Simulation summary

PBEsol run on Cs6ZnTl6Ge6 (10-11) (space group R-3, no. 148) finished: ionization energy = 2.5 eV
r²SCAN+rVV10 run on BaTaVO6 (space group Pmc21, no. 26) finished: volume = 13 Å³/atom
r2SCAN run on HoNbO3 (space group Ima2, no. 46) finished: density = 8.13 g/cm³
r2SCAN run on Dy2Ir3Al (space group R-3m), (01-12) surface finished: work function = 3.7 eV
Meep, on r²SCAN run on Ta3NbMo2C2N4 (space group P3m1, no. 156) finished: wire-grid extinction ratio at 365 nm = 51.7 dB, wire-grid transmittance at 365 nm = 58 %
r2SCAN run on NH4GaSiO4 (space group Pna21, no. 33) finished: bulk modulus = 47 GPa
PBEsol run on MgCuGe (space group P4/nmm) finished: energy of formation = -0.2 eV/atom
r2SCAN run on AgHg2GaS4 (space group Pmn21) finished: volume = 24 Å³/atom
r2SCAN run on PbAs2O6 (space group P-31m, no. 162), temperature: 300 finished: lattice thermal conductivity along c at 300 K by the Boltzmann equation in r2SCAN = 3.66 W/(m K)
r2SCAN run on Cs11BaYZr5As12 (space group P1) finished: volume = 40 Å³/atom
r2SCAN run on Ni2Pd5 (space group I4/mmm, no. 139) finished: volume = 14 Å³/atom
G0W0 from r²SCAN run on V3GeC2 (space group P63/mmc), start: r²SCAN finished: lifetime of electrons at 2 eV by G0W0 = 2.6 fs, inelastic mean free path of electrons at 2 eV by G0W0 = 0.5 nm, lifetime of holes at 2 eV by G0W0 = 4.8 fs, inelastic mean free path of holes at 2 eV by G0W0 = 2.2 nm, inelastic mean free path of electrons at 5 eV by G0W0 = 0.4 nm
HSE06 run on BeBON (space group P-6m2) finished: complexity factor of the holes in HSE06 = 2.7, hole mass in HSE06, in the lightest direction = 0.72 mₑ, hole mass in HSE06, in the heaviest direction = 5.27 mₑ, least vertical distance from the holes' band to the next, near its edge, in HSE06 = 1.19 eV, assured complexity factor of the holes in HSE06 = 2.7, assured density-of-states mass of the holes in HSE06 = 1.97 mₑ
r²SCAN+rVV10 run on Tl3LaS3 (space group R-3, no. 148) finished: change of the mean refractive index with pressure = 72.57 10⁻³ per GPa, largest stress-optic coefficient = 55.58 per TPa, largest acousto-optic figure of merit for longitudinal sound = 312.50 10⁻¹⁵ s³/kg, largest Brillouin figure n⁷p²/ρv = 4914 10⁻⁹ m² s/kg
r2SCAN run on LiY2S3 (10-1) (space group C2/m, no. 12) finished: work function = 2.5 eV
r²SCAN+U run on Bi25FeO39 (space group P1, no. 1) finished: density = 9.12 g/cm³, energy above competing phases = 5 meV/atom
r2SCAN run on rutile-type tungsten dioxide finished: volume = 11 Å³/atom; vs measured: WO2 (P21/c): volume 11.09 Å³/atom (diffraction)
r²SCAN+rVV10 run on Mg2SnTe4 (space group I-4, no. 82) finished: shear modulus = 14 GPa, Young's modulus = 35 GPa
r2SCAN run on W5O12F2 (space group Cmmm, no. 65) finished: energy of formation = -2.3 eV/atom
isotropic Eliashberg theory in r²SCAN run on MnP-type rhodium germanide, spin-orbit: if heavy finished: superconducting temperature by isotropic Eliashberg theory = 2.1 K; vs measured: superconducting temperature 0.96 K
r²SCAN+rVV10 run on Ba2HgTeO6 (space group Fm-3m, no. 225) finished: energy of formation = -2.0 eV/atom
r²SCAN+DMFT at 600 K with a fixed double counting, paramagnetic, with an assumed rate for phonons run on TiTa6MnFe8Sb8 (space group F-43m, no. 216), double counting: fixed, bands: r2scan, kelvin: 600 (remark: with mostly assumed scattering) finished: resistivity at 600 K by DMFT = 553 μΩ cm, paramagnet's Seebeck coefficient at 600 K by DMFT = 114 μV/K
r2SCAN run on Ir2Pt3P10 (10-1) (space group P21/c, no. 14) finished: surface energy = 1.9 J/m2
r2SCAN run on Sr2Bi2CuTi3O12 (space group C2, no. 5) finished: bulk modulus = 107 GPa